| compound | space group | case | functional | remark | result | experiment |
|---|---|---|---|---|---|---|
| chalcopyrite copper aluminum disulfide | - | (1 1 0) surface plane, 5.7 Å thick film | r2SCAN+D3(BJ) | - | ionization potential (IP) 5.87 eV | - |
| SnSi2Ge | P3m1 | - | PET-OMAD-S (machine-learned potential) | - | mixing enthalpy with respect to P3m1 SnSi3 and P3m1 SnGe3 12.71 meV per atom | - |
| ordered BeHf0.25Ti0.75Si | P2/m | - | DFT (PBEsol) | - | density of electronic states g(E) within roughly 0.4 eV on either side of the Fermi level 0.281 states/eV per atom | - |
| cobalt nickel silicide CoNiSi2 | P21 | (0 0 1) surface plane, 4.5 Å thick film | optB86b-vdW | - | workfunction 4.90 eV | - |
| zinc-blende CdTe | F-43m | (110) surface, 14.0 Å film | HSE06@PBE | - | calculated Eg^dir 1.771 eV | bulk CdTe (F-43m): band gap 1.49 eV (300 K) |
| ordered WS0.75Se0.75Te0.5 | P3m1 | - | r2SCANh | - | calculated largest energy gap near the Fermi level 0.931 eV; calculated electronic gap between occupied and empty levels 0.931 eV | - |
| Ca2HgSn | I4/mmm | - | BLYP | - | cell volume per atom 29.7 Å3/atom | - |
| palladium platinum sulfide PdPtS2 | Pmm2 | - | DFT (PBEsol) | - | calculated energy band gap 0.00 eV | - |
| yttrium scandium nitride YSc2N3 | Immm | (0 0 1) surface plane, 9.8 Å thick film | HSEsol | - | calculated energy band gap 0.99 eV | - |
| platinum germanide Pt2Ge | P31m | antimony-on-germanium substitution (site 2 of 2), 1/9 substitution | LAK | doubtful: it includes the strain energy of another functional's geometry | substitutional energy 0.70 eV | - |
| magnesium copper zirconium carbide MgCu2ZrC2 | P4/mmm | nitrogen-on-carbon substitution, with 12.5% nitrogen | optB88-vdW | - | density of electronic states g(E) within roughly 0.4 eV on either side of the Fermi level 0.457 states/eV per atom | - |
| intermetallic RhAl3 | P4/mmm | zinc-on-rhodium substitution, 1/8 substitution | DFT (PBE) | - | lattice constant a 2.836 Å; unit-cell edge length c 7.634 Å; mean dopant–neighbour distance over the 12 closest atoms 2.709 Å; atomic volume change ΔΩ/Ω0 -0.033 % | - |
| Li4SiO4 | P-1 | N substituting for O (site 2 of 4), 1 in 16 | r2SCAN meta-GGA | doubtful: it includes the strain energy of another functional's geometry | substitutional energy 5.63 eV | - |
| alpha-Zr | P63/mmc | (10-10) surface, 13.8 Å film | DFT (PBEsol) | - | surface energy σ 1.83 J/m² | Zr (α (hcp), P63/mmc): mean surface energy 1.9 J/m² |
| ordered Sn0.25Si0.25Ge0.5 | I-42d | (1 1 0) surface plane, 8.4 Å thick hydrogen-passivated film | HSE06@PBE | - | ionization potential (IP) 4.83 eV | - |
| intermetallic Ru3IrNi2Al6 | P4mm | neutral missing aluminum atom (next to 6 Al, 2 Ir, 2 Ni and 4 Ru), cell size N_atoms = 24 | SCAN | - | density of electronic states g(E) within roughly 0.4 eV on either side of the Fermi level 0.485 states/eV per atom | - |
| zinc metasilicate (ZnSiO3) | R32 | - | DFT (PBEsol) | - | lattice constant a 4.917 Å; unit-cell edge length c 12.77 Å | - |
| ordered Ge0.5SiSn0.5C | P3m1 | (11-20) surface plane, 5.2 Å thick film | DFT (PBEsol) | - | workfunction 4.73 eV | - |
| intermetallic BaAl4 | I4/mmm | (1 0 0) surface plane, 11.3 Å thick film | PBEsol+D3(BJ) | doubtful: it includes the strain energy of another functional's geometry | surface energy σ 1.20 J/m² | - |
| Hf2SnS6 | P-3m1 | neutral Sn-on-S antisite (site 3 of 3), 36-atom cell | DFT-LDA | doubtful | net spin magnetization integrated over the cell 0.337 μB; largest single-site spin moment (m_max) 0.067 μB | - |
| tungsten iron cobalt phosphide WFeCo2P2 | Pmn21 | (1 0 0) surface plane, 3.6 Å thick film | DFT (PBEsol) | - | mean nearest-neighbour (NN) spacing 2.274 Å; film thickness measured between the outermost atomic centers 2.273 Å; separation of the closest pair of atoms 2.188 Å | - |
| GeO2 | C2221 | (110) surface, 13.2 Å film | DFT (PBEsol) | - | ionization potential (IP) 7.01 eV | - |
| Ga2Al2N3P | P3m1 | neutral Ga vacancy (4-fold site), 32-atom cell | DFT (PBE) | doubtful | density of electronic states g(E) within roughly 0.4 eV on either side of the Fermi level 0.209 states/eV per atom | - |
| intermetallic RhCo2Pt3 | P4/mmm | - | DFT-LDA | - | net spin moment 0.77 μB/atom | - |
| platinum palladium nickel germanide PtPdNi2Ge4 | Pm | - | MACE-MPA-0 (machine-learned potential) | - | enthalpy of formation -0.39 eV/atom | - |
| Cd6TeS3Se2 | Cm | - | SevenNet-l3i5 (machine-learned potential) | - | enthalpy of formation -0.59 eV/atom | - |
| molybdenum rhenium sulfide MoReS4 | C2/m | - | r2SCAN+rVV10 | - | density of electronic states g(E) within roughly 0.4 eV on either side of the Fermi level 0.425 states/eV per atom | - |
| hafnium oxide (HfO2) | - | thin film exposing the (001) face, roughly 8 Å in thickness, outermost Hf sites occupied by W | DFT (PBE) | - | EA 3.55 eV | - |
| ordered NiGe0.5Si0.5 | Pmn21 | - | DFT (PBE) | - | cell volume per atom 13.0 Å3/atom | - |
| YAlInN3 | P3m1 | (11-20) surface, 6.5 Å film | DFT (PBEsol) | - | ionization potential (IP) 3.94 eV | - |
| intermetallic Y2Pd2Pb | P4/mbm | - | r2SCAN meta-GGA | - | cell volume per atom 22.5 Å3/atom | volume 21.95 Å³/atom (diffraction) |
| ordered PtGe0.5Si0.5 | Pmc21 | neutral silicon-on-germanium antisite, supercell size: 32 atoms, reference: pure elements | MACE-MPA-0 (machine-learned potential) | - | E_form -0.53 eV | - |